At the DFT (PBE) level, alpha-Ti (space group P63/mmc) (at 12 GPa) shows a density of states within about 0.2 eV of the Fermi level of 0.966 states/eV per atom, a Drude plasma energy (mean over directions) of 4.242 eV, a Drude plasma energy (in the basal plane) of 4.179 eV, a Drude plasma energy (along c) of 4.365 eV, a resistivity times mean free path, ρλ (mean over directions) of 10.70 10⁻¹⁶ Ω m² and a resistivity times mean free path, ρλ (in the basal plane) of 11.87 10⁻¹⁶ Ω m². In the lab, Ti (P63/mmc) at ambient pressure shows a plasma energy of 2.52 eV (Drude fit by eye to infrared optical constants).

At the r2SCAN meta-GGA level, alpha-Sn (space group Fd-3m) (-2.4% uniaxial strain along [110]) shows a density of states within about 0.2 eV of the Fermi level of 0.034 states/eV per atom, an energy relative to the unstrained cell of 4.319 meV/atom and a uniaxial stress, positive in tension of -1.583 GPa.

According to DFT (PBE), tetragonal HfTiC2 (space group P4/nmm, tetragonal) has a density of states within about 0.2 eV of the Fermi level of 0.151 states/eV per atom.

At the DFT (PBE) level, cubic MgCNi3 (space group Pm-3m, cubic) (under an applied pressure of 3 GPa) shows a density of states within about 0.2 eV of the Fermi level of 0.887 states/eV per atom.

At the DFT (PBEsol) level, trigonal NbTiCN (space group P3m1, trigonal) (fixed NbMoCN cell) shows a density of states within about 0.2 eV of the Fermi level of 0.600 states/eV per atom, a mean Fermi velocity of 3.145 10⁵ m/s, a Drude plasma energy (mean over directions) of 4.338 eV, a Drude plasma energy (in the basal plane) of 4.787 eV, a Drude plasma energy (along c) of 3.262 eV and a resistivity times mean free path, ρλ (mean over directions) of 9.575 10⁻¹⁶ Ω m².

At the revPBE level, tetragonal RuRhAl2 (space group P4/mmm, tetragonal) shows a density of states within about 0.2 eV of the Fermi level of 0.387 states/eV per atom and a mean Fermi velocity of 5.836 10⁵ m/s.

At the RPBE level, cubic zirconium mononitride shows a density of states within about 0.2 eV of the Fermi level of 0.339 states/eV per atom and a mean Fermi velocity of 10.12 10⁵ m/s.

At the DFT (PBE) level, MAX-phase Ti2AlN (biaxially strained by +2.4% in the (0001) plane) shows a density of states within about 0.2 eV of the Fermi level of 0.485 states/eV per atom.

According to DFT-LDA, TiAgAl2 (space group P-6m2) has a density of states within about 0.2 eV of the Fermi level of 0.469 states/eV per atom and a mean Fermi velocity of 3.815 10⁵ m/s.

According to DFT (PBE), C15 ZrZn2 (space group Fd-3m, cubic) (uniaxial strain ∥ [001]: -3%, transverse dimensions constant) has a density of states within about 0.2 eV of the Fermi level of 1.196 states/eV per atom.

According to DFT (PBEsol), TiCd (space group P4/nmm) has a density of states within about 0.2 eV of the Fermi level of 0.575 states/eV per atom, a Drude plasma energy (mean over directions) of 4.338 eV, a Drude plasma energy (in the basal plane) of 4.546 eV, a Drude plasma energy (along c) of 3.888 eV, a resistivity times mean free path, ρλ (mean over directions) of 14.32 10⁻¹⁶ Ω m² and a resistivity times mean free path, ρλ (in the basal plane) of 12.55 10⁻¹⁶ Ω m².

According to r2SCAN meta-GGA, PtCu3 (space group Pm-3m) (+2.4% uniaxial strain along [001]) has a density of states within about 0.2 eV of the Fermi level of 0.403 states/eV per atom, a mean Fermi velocity of 5.625 10⁵ m/s, a Drude plasma energy (mean over directions) of 6.769 eV, a Drude plasma energy (in the basal plane) of 6.830 eV, a Drude plasma energy (along c) of 6.645 eV and a resistivity times mean free path, ρλ (mean over directions) of 8.861 10⁻¹⁶ Ω m².